Calculated properties

PET-OMat-S (machine-learned potential) gives RbLiSe (P4/nmm) a formation enthalpy of -1.2 eV atom⁻¹.
PET-OMAD-S (machine-learned potential) gives Ag2GaAlSe4 (I-4) a formation enthalpy of -0.5 eV atom⁻¹.
LDA predicts that a 2D form of Al2PbGeI2 (bilayer, one layer rotated by 180°, I directly above Al) has a DOS within ~0.2 eV of E_F of 0.347 states/eV per atom.
PBE gives a 2D form of WSTe (bilayer, parallel stacking, S over W) (remark: doubtful) an ionisation energy of 3.1 eV.
PBE predicts that MnFeCoNi (Pmmm, No. 47) (superlattice with a 2 + 2 repeat) has a calculated density of 8.172 g cm⁻³, a mean distance to the closest neighbouring atom of 2.443 Å, a cell length a of 2.901 Å, a unit-cell edge length b of 4.033 Å, a lattice parameter c of 15.87 Å and an average bond length from Co to its 8 closest atoms of 2.473 Å.
PET-OMAD-S (machine-learned potential) predicts that Be2YNbSiGe (P-3m1, No. 164) (superlattice with a 2 + 2 repeat) has a B_0 of 129 GPa.
PBEsol gives TiVMo (Imma, No. 74) a DOS within ~0.4 eV of E_F of 0.987 states/eV per atom.
PBE gives Zn4SeSTe2 (P3m1, No. 156) (superlattice with a 2 + 2 repeat) a hole effective mass m_h* harmonically averaged over directions of 0.224 m0.
r2SCAN gives B1 ScN a volume of 11 A^3/atom. As measured, it has a volume of 10.94 Å³/atom (diffraction).
PET-OMat-S (machine-learned potential) predicts that Zr3CN (R-3, No. 148) has an elastic tensor component C44 of 97.03 GPa.
HSE06 gives WMoSeSTe2 (P3m1, No. 156) (superlattice with a 1 + 1 repeat) a calculated band gap E_g of 0.9 eV.
WC predicts that ScVSi2 (Pmn21) has a calculated band gap E_g of 0.0 eV.
PBE+D3(BJ) predicts that a 2D form of InGaTe2 (180°-twisted bilayer, Te-on-Te stacking) has a binding energy per unit area between the two layers of 0.183 J/m².
PBE gives CsCaCl3 (P63/mmc) a formation enthalpy of -2.3 eV atom⁻¹.
PBE predicts that CsRbSn2Br6 (P4/mmm) (1 + 1 superlattice) has a B_0 of 19 GPa.
TPSS predicts that Pt2GeSi (Pmc21) has a DOS within ~0.4 eV of E_F of 0.251 states/eV per atom.